DFT (PBEsol) predicts that orthorhombic W2CoB2 (tungsten cobalt boride) (space group Immm) has an EPC constant λ of 0.316 and a mean free path of electrons at 300 K of 6.541 nm. DFT (PBEsol) predicts that bcc V (-0.75% biaxial strain in the (110) plane) (remark: doubtful) has an EPC constant λ of 1.595. Experiment gives unstrained V (Im-3m) an electron–phonon coupling constant of 0.6 (empirical, from tunnelling or Tc measurements). DFT (PBEsol) predicts that hexagonal AlMoC2 (aluminum molybdenum carbide) (space group P-6m2) (remark: doubtful) has an EPC constant λ of 0.361. DFT (PBEsol) predicts that Zr (space group Fm-3m) (remark: doubtful) has an EPC constant λ of 1.300. In experiments on Zr (P63/mmc), the electron–phonon coupling constant is 0.41 (empirical value). r2SCAN meta-GGA predicts that rock-salt TaC (space group Fm-3m) has an EPC constant λ of 0.976 and a mean free path of electrons at 300 K of 3.643 nm. Experiment gives it an electron–phonon coupling constant of 0.62. DFT (PBEsol) predicts that hexagonal HfB2 (+4.5% shear strain between [1-100] and [11-20]) has an EPC constant λ of 0.125 and a mean free path of electrons at 300 K of 47.51 nm. DFT (PBEsol) predicts that C54 TiSi2 (space group Fddd) (-1% biaxial strain in the (001) plane) has an EPC constant λ of 0.260 and a mean free path of electrons at 300 K of 12.95 nm. r2SCAN meta-GGA gives B1 ZrN (at 16 GPa) an EPC constant λ of 0.752 and a mean free path of electrons at 300 K of 5.896 nm. As measured, ZrN (Fm-3m) at ambient pressure has an electron–phonon coupling constant of 0.6266 (by McMillan's formula). DFT (PBEsol) predicts that L12 Au3Pd has an EPC constant λ of 0.114 and a mean free path of electrons at 300 K of 40.76 nm. r2SCAN meta-GGA gives TaV2 Laves phase (space group Fd-3m) (at 4 GPa) (remark: doubtful) an EPC constant λ of 1.093 and a mean free path of electrons at 300 K of 1.474 nm. DFT (PBEsol) gives Ga-I (+1% uniaxial strain along [100]) an EPC constant λ of 0.461 and a mean free path of electrons at 300 K of 12.11 nm. Experiment gives unstrained Ga (Cmce) an electron–phonon coupling constant of 0.42 (crystalline state). r2SCAN meta-GGA gives cubic W-Nb compound WNb (space group Pm-3m) an EPC constant λ of 0.277 and a mean free path of electrons at 300 K of 15.61 nm. r2SCAN meta-GGA predicts that body-centered cubic Rb (at 6 GPa) has an EPC constant λ of 0.247 and a mean free path of electrons at 300 K of 12.25 nm. r2SCAN meta-GGA predicts that beta-LiAg (space group Pm-3m) has an EPC constant λ of 0.410 and a mean free path of electrons at 300 K of 14.20 nm. r2SCAN meta-GGA predicts that cubic Ni3Si (nickel silicide) (space group Pm-3m) (at 6 GPa) (remark: doubtful) has an EPC constant λ of 0.119 and a mean free path of electrons at 300 K of 9.718 nm. r2SCAN meta-GGA predicts that cubic Ru-Cu-Al compound RuCu2Al (space group F-43m) (on the lattice of NiCu2Al) has an EPC constant λ of 0.146 and a mean free path of electrons at 300 K of 19.81 nm.